Calculated properties

Within WC, the Ti-Ni-Pt compound Ti6NiPt (Pm-3) (periodic 1/1 multilayer) (remark: doubtful: it includes the strain energy of another functional's geometry) is found to have a ΔHf of -0.4 eV/atom. the Cr-In-Ga compound Cr8InGa (P4/m) (periodic 1/1 multilayer) was studied in PBEsol (remark: not the ground state; doubtful), where its ΔHf equals 0.1 eV/atom. Within r2SCAN, Ru2Co2Cu2AlGa (P4mm) (1 + 1 superlattice) (remark: doubtful) is found to have a ΔHf of 0.0 eV/atom. the Nb-Mo-Cu compound Nb2MoCu (P4/mmm) was studied in RPA@r2SCAN, where its ΔHf equals 0.0 eV/atom. Zr4CoIr (I422) was studied in PET-OMat-S (machine-learned potential), where its ΔHf equals -0.5 eV/atom. Within r2SCAN, HgGeSb2 (I-42d) is found to have a ΔHf of 0.1 eV/atom. Ti4Zn2ON (Amm2) (1 + 1 superlattice) was studied in PBEsol, where its ΔHf equals -1.3 eV/atom. the Mn-Pd-Ni compound MnPd4Ni3 (I4/mmm) was studied in r2SCAN (remark: doubtful: it includes the strain energy of another functional's geometry), where its ΔHf equals -0.1 eV/atom. the iridium germanide IrGe (Pnma) was studied in optB86b-vdW, where its ΔHf equals -0.3 eV/atom. In the lab, it shows a formation enthalpy of -66.21 kJ/mol (direct synthesis calorimetry). Within PBEsol, the Mg-La-Co-Cd compound MgLa2CoCd (P4/mmm) is found to have a ΔHf of -0.2 eV/atom. Within r2SCAN, CuHg2GaSe2S2 (Fmm2) (1 + 1 superlattice) is found to have a ΔHf of -0.4 eV/atom. Within revTPSS, the Ta-V-Pd compound TaVPd (P4mm) (periodic 1/1 multilayer) is found to have a ΔHf of -0.2 eV/atom.